Formula & Symmetry & Theory & Remark & Result & observed \\
\hline
bismuth manganese scandium oxide Bi2MnScO6 & P-1 & r²SCAN & - & largest atomic magnetic moment 3.28 μ_B; magnetization 0.00 T; energy gain of the FM state over the most stable alternative spin configuration -3 meV per magnetic atom & - \\
bcc Fe & Im-3m & r²SCAN & - & largest atomic magnetic moment 2.81 μ_B; magnetization 2.63 T; modulus of the electron spin polarization P(EF) 65 %; energy gain of the FM state over the most stable alternative spin configuration 357 meV per magnetic atom & ordered moment = 2.2 μB (for Fe, polarized neutron diffraction), saturation magnetisation = 2.2 T (0 K) \\
hafnium gallium nitride Hf3Ga2N & P4132 & r²SCAN & the magnetic order is undecided & largest atomic magnetic moment 0.05 μ_B; magnetization 0.06 T; modulus of the electron spin polarization P(EF) 33 %; energy gain of the FM state over the most stable alternative spin configuration 2 meV per magnetic atom & - \\
Hf-Fe compound Hf2Fe7 & C2/m & r2SCAN+rVV10 & - & largest atomic magnetic moment 2.69 μ_B; magnetization 1.49 T; modulus of the electron spin polarization P(EF) 12 %; energy gain of the FM state over the most stable alternative spin configuration 79 meV per magnetic atom & - \\
Zr-Fe-Al compound ZrFeAl & Amm2 & r²SCAN & the magnetic order is undecided & largest atomic magnetic moment 2.52 μ_B; magnetization 0.12 T; modulus of the electron spin polarization P(EF) 21 %; energy gain of the FM state over the most stable alternative spin configuration -13 meV per magnetic atom & - \\
Ba2Cu2CoO2S2 & I4/mmm & r²SCAN & - & largest atomic magnetic moment 2.38 μ_B; magnetization 0.00 T & ordered moment = 4.45 μB (for Co, powder neutron diffraction) \\
NdCoGe & P4/nmm & r²SCAN & 4f moments left out & largest atomic magnetic moment 1.50 μ_B; magnetization 0.00 T; modulus of the electron spin polarization P(EF) 0.00 %; energy gain of the FM state over the most stable alternative spin configuration -32 meV per magnetic atom & - \\
Ni9O10 & P-1 & r2SCAN+U & - & largest atomic magnetic moment 1.66 μ_B; magnetization 0.00 T; energy gain of the FM state over the most stable alternative spin configuration -69 meV per magnetic atom & - \\
copper nickel fluoride CuNiF6 & R-3 & r²SCAN & - & largest atomic magnetic moment 1.05 μ_B; magnetization 0.13 T & - \\
Dy2Fe15Co2C & C2/m & r²SCAN & 4f moments left out & largest atomic magnetic moment 2.88 μ_B; magnetization 1.84 T; modulus of the electron spin polarization P(EF) 34 %; energy gain of the FM state over the most stable alternative spin configuration 82 meV per magnetic atom & - \\
V4O5F7 & P1 & r2SCAN+U & the magnetic order is undecided & largest atomic magnetic moment 0.77 μ_B; magnetization 0.18 T; energy gain of the FM state over the most stable alternative spin configuration 0.0 meV per magnetic atom & - \\
Mg-Co-Ni compound MgCoNi & Imma & r²SCAN & - & largest atomic magnetic moment 1.86 μ_B; magnetization 0.62 T; modulus of the electron spin polarization P(EF) 39 %; energy gain of the FM state over the most stable alternative spin configuration 25 meV per magnetic atom & - \\
post-perovskite CaO3Rh & - & r²SCAN & the magnetic order is undecided & largest atomic magnetic moment 0.49 μ_B; magnetization 0.21 T; modulus of the electron spin polarization P(EF) 100 %; energy gain of the FM state over the most stable alternative spin configuration 2 meV per magnetic atom & - \\
AuBe5-type ZrNi5 & F-43m & r²SCAN & - & largest atomic magnetic moment 0.70 μ_B; magnetization 0.25 T; modulus of the electron spin polarization P(EF) 61 %; energy gain of the FM state over the most stable alternative spin configuration 63 meV per magnetic atom & - \\
FeO12P3Ti2 & R-3c & r2SCAN+U & the magnetic order is undecided & largest atomic magnetic moment 3.58 μ_B; magnetization 0.26 T; energy gain of the FM state over the most stable alternative spin configuration 0.0 meV per magnetic atom & - \\
defect chalcopyrite Ga2MnSe4 & - & r2SCAN+rVV10 & - & largest atomic magnetic moment 4.27 μ_B; magnetization 0.00 T; energy gain of the FM state over the most stable alternative spin configuration -9 meV per magnetic atom & ordered moment = 4.8 μB (for Mn, neutron powder diffraction at 4.2 and 3 K) \\
titanium hydride Ti5H & Cmmm & r²SCAN & - & largest atomic magnetic moment 0.56 μ_B; magnetization 0.00 T; modulus of the electron spin polarization P(EF) 0.00 % & - \\
cobalt indium arsenide Co4InAs3 & Imm2 & r2SCAN+rVV10 & - & largest atomic magnetic moment 0.57 μ_B; magnetization 0.03 T; modulus of the electron spin polarization P(EF) 19 % & - \\
Sc5Si2Te & I4/mcm & r2SCAN+rVV10 & - & largest atomic magnetic moment 0.45 μ_B; magnetization 0.22 T; modulus of the electron spin polarization P(EF) 42 %; energy gain of the FM state over the most stable alternative spin configuration 28 meV per magnetic atom & - \\
magnesium vanadium oxide MgV2O4 & I41/a & r2SCAN+U & - & largest atomic magnetic moment 1.51 μ_B; magnetization 0.00 T; energy gain of the FM state over the most stable alternative spin configuration -24 meV per magnetic atom & MgV2O4 (tetragonally distorted spinel, I-4m2): ordered moment = 0.47 μB (for V, neutron diffraction) \\
clinopyroxene CrGe2NaO6 & - & r2SCAN+U & the magnetic order is undecided & largest atomic magnetic moment 2.43 μ_B; magnetization 0.31 T; energy gain of the FM state over the most stable alternative spin configuration 0.0 meV per magnetic atom & - \\
Hf-Zr-Co compound Hf2ZrCo9 & R-3m & r²SCAN & - & largest atomic magnetic moment 1.66 μ_B; magnetization 0.82 T; modulus of the electron spin polarization P(EF) 51 %; energy gain of the FM state over the most stable alternative spin configuration 31 meV per magnetic atom & - \\
magnesium vanadium oxide Mg2V4O9 & C2/c & HSE06 & - & largest atomic magnetic moment 1.48 μ_B; magnetization 0.47 T; energy gain of the FM state over the most stable alternative spin configuration 2 meV per magnetic atom & - \\
chromium manganese phosphide CrMnP2 & Pmc21 & r²SCAN & - & largest atomic magnetic moment 3.00 μ_B; magnetization 0.00 T; modulus of the electron spin polarization P(EF) 0.00 %; energy gain of the FM state over the most stable alternative spin configuration -19 meV per magnetic atom & - \\